{"compound": "TiNbRh6Tl4", "space_group": "Cmmm, #65", "method": "GGA-PBEsol", "atomic volume [A^3/atom]": 16.8}
{"compound": "VPt3Se6Te2", "space_group": "P3m1, #156", "method": "HSE06+D3(BJ)", "calculated E_gap [eV]": 0.00}
{"compound": "YPd2In3", "space_group": "P6/mmm", "method": "HSE", "ΔE_f [eV atom⁻¹]": -0.70}
{"compound": "HfGa2-type TiAl2", "system": "(100) plane strained biaxially by -2.4%", "method": "EAM (force field)", "elastic strain energy [meV per atom]": 11.93, "mean in-plane normal stress in the tension-positive convention [GPa]": -5.044}
{"compound": "MnFe6", "space_group": "C2/m, #12", "system": "+1% [010] uniaxial strain", "method": "HSE", "remark": "not the ground state; doubtful: it relaxed to a cell whose proportions differ from the given one's by over 8%", "atomic volume [A^3/atom]": 13.4}
{"compound": "BaCoSn3", "space_group": "I4mm", "system": "+1.2% shear strain between [110] and [001]", "method": "r²SCAN", "nearest-neighbor distance averaged over all atoms [Å]": 2.717, "shortest Ba–neighbor distance in the first coordination shell [Å]": 3.462, "d_max from Ba to its first coordination shell [Å]": 3.867}
{"compound": "VAg6In", "space_group": "P4/mmm", "method": "optB88-vdW", "remark": "not the ground state", "density of electronic states g(E) within roughly 0.2 eV on either side of the Fermi level [states/eV per atom]": 0.517, "spin polarization near E_F [%]": 22.72, "largest atomic spin magnetic moment [Bohr magnetons]": 2.574}
{"compound": "Sc2ZrTiCo4", "space_group": "P4/mmm, #123", "system": "(100) in-plane biaxial strain of +3.6%, no out-of-plane cell relaxation", "method": "r²SCAN", "remark": "doubtful", "calculated E_gap [eV]": 0.00}
{"compound": "Ca3Fe2O5Br2", "space_group": "I4/mmm, #139", "system": "(001) plane strained biaxially by -3%", "method": "r²SCAN+D3(BJ)", "calculated E_gap [eV]": 0.00}
{"compound": "LaMoN3", "space_group": "P21/m", "system": "-1% biaxial strain in the (001) plane", "method": "HSE", "calculated lowest direct bandgap [eV]": 2.333}
{"compound": "LaCN2Cl", "space_group": "P2_1/m, #11", "system": "(001) in-plane biaxial strain of -3.6%, no out-of-plane cell relaxation", "method": "vdW-DF", "electron effective mass m* [m0]": 1.71}
{"compound": "SrPtO3", "space_group": "P6_3/mmc, #194", "method": "GGA-PBEsol", "harmonic average of the effective mass of holes over crystal directions [m0]": 1.695}
{"compound": "La3In4Ge2", "space_group": "C2/m, #12", "method": "HSE", "wavenumber of the lowest-lying optical phonon at the Brillouin zone centre (negative if imaginary) [cm^-1]": 45.95}
{"compound": "Ba2LaRuO6", "space_group": "R-3, #148", "system": "+3% [0001] uniaxial strain", "method": "GGA-PBEsol", "atomic volume [A^3/atom]": 15.5, "experiment": "unstrained Ba2LaRuO6 (P-1): volume = 15.59 Å³/atom (diffraction)"}
{"compound": "Ga3AsBi2", "space_group": "P4/mmm", "system": "on the lattice of Ga3PBi2", "method": "N12", "density of electronic states g(E) within roughly 0.2 eV on either side of the Fermi level [states/eV per atom]": 0.451}
{"compound": "Ti3Ru", "space_group": "Fm-3m", "system": "at 10 GPa", "method": "BEEF-vdW", "density of electronic states g(E) within roughly 0.2 eV on either side of the Fermi level [states/eV per atom]": 1.553, "Fermi velocity averaged over the Fermi surface [10⁵ m/s]": 3.095, "spin polarization near E_F [%]": -10.52, "largest atomic spin magnetic moment [Bohr magnetons]": 0.701}
{"compound": "MnP-type vanadium(II) sulfide", "system": "(010) plane strained biaxially by -0.8%", "method": "MGGAC", "density of electronic states g(E) within roughly 0.2 eV on either side of the Fermi level [states/eV per atom]": 0.841}
{"compound": "Mo3Co4Ni5", "space_group": "P4/mmm, #123", "system": "-2.25% uniaxial deformation along [110], cell otherwise fixed", "method": "r²SCAN", "calculated E_gap [eV]": 0.00}
{"compound": "Ni8GaGe2", "space_group": "Immm, #71", "method": "PET-OMat-S (machine-learned potential)", "shear modulus (VRH average) [GPa]": 61.37, "aggregate Young's modulus Y (VRH) [GPa]": 164.2, "Poisson's ratio (Hill)": 0.338, "longitudinal wave speed c_L in a polycrystal [km/s]": 5.379, "v_t (polycrystal) [km/s]": 2.660, "θ_D from elastic constants [K]": 389.2}
{"compound": "Gd2ScO2", "space_group": "I4/mmm, #139", "method": "HSE", "magnetic moment [μB per atom]": 3.19}
{"compound": "Mg4RuAu3", "space_group": "P4/mmm, #123", "method": "LDA (VWN)", "density of electronic states g(E) within roughly 0.2 eV on either side of the Fermi level [states/eV per atom]": 0.575}
{"compound": "Au4CoSn2S7", "space_group": "C2", "method": "optB86b-vdW", "remark": "not the ground state; doubtful: the result may owe much to the strain of another method's geometry", "electron effective mass m* [m0]": 4.61}
{"compound": "Fe2Ga2O5", "space_group": "P-3m1, #164", "system": "spin-paired calculation", "method": "rVV10", "density of electronic states g(E) within roughly 0.4 eV on either side of the Fermi level [states/eV per atom]": 1.046, "energy difference E − E(FM start) [meV per Fe atom]": 836.2}
{"compound": "Sr2Ca2AsBiO", "space_group": "I4mm, #107", "system": "(110) plane strained biaxially by +3%", "method": "vdW-DF2", "calculated lowest direct bandgap [eV]": 1.165}
{"compound": "UPtSn", "space_group": "P-62m, #189", "method": "mBEEF", "density of electronic states g(E) within roughly 0.2 eV on either side of the Fermi level [states/eV per atom]": 0.813, "spin polarization near E_F [%]": 53.19, "largest atomic spin magnetic moment [Bohr magnetons]": 2.616}
{"compound": "CaMnWO6", "space_group": "P312, #149", "method": "r²SCAN", "elastic constant C44 [GPa]": 48.13, "largest atomic spin magnetic moment [Bohr magnetons]": 2.821, "Poisson's ratio (Hill)": 0.293, "longitudinal wave speed c_L in a polycrystal [km/s]": 5.905, "v_t (polycrystal) [km/s]": 3.193, "θ_D from elastic constants [K]": 459.2}
{"compound": "trigonal Se", "space_group": "P3121", "system": "+3% shear strain between [11-20] and [0001]", "method": "GGA-PBEsol", "electron effective mass m* [m0]": 0.29}
{"compound": "Rh4AgCu", "space_group": "Amm2", "method": "r²SCAN", "compression modulus [GPa]": 214}
{"compound": "PbSnTe2", "space_group": "Pmmm, #47", "method": "GGA-PBEsol", "atomic volume [A^3/atom]": 32.1}
{"compound": "YV2Fe10", "space_group": "Immm", "method": "GGA-PBE", "atomic volume [A^3/atom]": 12.9}
{"compound": "MgZnSe2", "space_group": "R3m", "system": "+2.4% biaxial strain in the (10-10) plane", "method": "TASK", "harmonic average of the effective mass of holes over crystal directions [m0]": 0.517}
{"compound": "MgZn5S4Te2", "space_group": "R3, #146", "method": "GW (G0W0@r²SCAN)", "calculated lowest direct bandgap [eV]": 2.758, "median of the energy distribution of optical transitions [eV]": 6.835}